DFT-r2SCAN gives HfPdSb (P$\bar{6}$2m) ((0001) plane strained biaxially by +1%) a density of states within about 0.2 eV of the Fermi energy of 0.735 states/eV per atom, an E(ε) − E(0) of 1.632 meV atom⁻¹ and an average in-plane stress (tensile positive) of 1.382 GPa.
DFT-r2SCAN gives Sb$_{4}$MnSe$_{8}$ (R$\bar{3}$m) (in the unit cell of Ti$_{4}$MnSe$_{8}$) a net spin moment of 0.3 μB/atom.
r2SCAN+rVV10 gives GeC (P6$_{3}$/mmc) (-3.6% uniaxial deformation along [0001], cell otherwise fixed) an E(ε) − E(0) of 2.470 meV atom⁻¹ and a longitudinal stress in uniaxial tension (+) or compression (−) of -1.298 GPa.
M06-SX predicts that Hf$_{2}$Ni$_{4}$ZnAl (P$\bar{3}$m1) has a calculated bandgap energy of 0.0 eV.
DFT (LDA) predicts that Sc$_{2}$Se$_{3}$ (Fddd) (uniaxially strained by +1.5% along [001]) (remark: doubtful) has an effective mass of electrons of 0.42 m_0.
TASK gives HfTi$_{3}$Si$_{2}$C$_{6}$ (P3m1) (uniaxially strained by +2.4% along [11$\bar{2}$0]) (remark: doubtful) an effective mass of electrons of 0.80 m_0.
DFT-r2SCAN gives MnNi$_{5}$Ag$_{6}$ (Immm) a density of states within about 0.4 eV of the Fermi energy of 0.907 states/eV per atom, a degree of spin polarisation around E$_{F}$ of -56.32 % and a largest local magnetic moment (spin contribution) of 4.222 μ_B.
DFT-r2SCAN predicts that RhTi7 (Fm-3m) has a formation energy per atom of -0.1 eV per atom.
In the lab, InVO4 (Cmcm) shows a volume of 13.53 Å³/atom (diffraction). DFT-HSE06 predicts that InVO$_{4}$ (I4$_{1}$/a) has a volume per atom of 11 Å³/atom.
DFT-PBEsol gives CrF$_{3}$ (Pm$\bar{3}$m) a volume per atom of 9 Å³/atom.
DFT-HSE06 gives SrAg$_{2}$Te$_{2}$ (P$\bar{3}$m1) (remark: doubtful: the cell is unstable against strain in DFT) a Hill shear modulus of 9.55 GPa, an E$_{VRH}$ of 26.60 GPa, a C11 of 67.24 GPa, a C12 of 29.73 GPa, a C13 of 27.89 GPa and a C33 of 64.80 GPa.
SCAN gives LuTaO$_{4}$ (I4$_{1}$/amd) a formation energy per atom of -3.4 eV per atom.
TM gives CdHg$_{2}$ZnTe$_{4}$ (R3m) (in the unit cell of MgHg$_{2}$ZnTe$_{4}$) a calculated lowest direct bandgap of 0.160 eV.
PBEsol+D3(BJ) gives Be$_{2}$Si$_{2}$BiAs$_{3}$ (C2) a median photon energy of the optical transitions of 3.731 eV.
PET-OMAD-S (machine-learned potential) gives Ca4SSe3 (Cmmm) a volume per atom of 24 Å³/atom.
SevenNet-0 (machine-learned potential) predicts that MoRh6Sn (P4/mmm) (+2% biaxial strain in the (001) plane) has an E(ε) − E(0) of 7.350 meV atom⁻¹ and an average in-plane stress (tensile positive) of 3.755 GPa.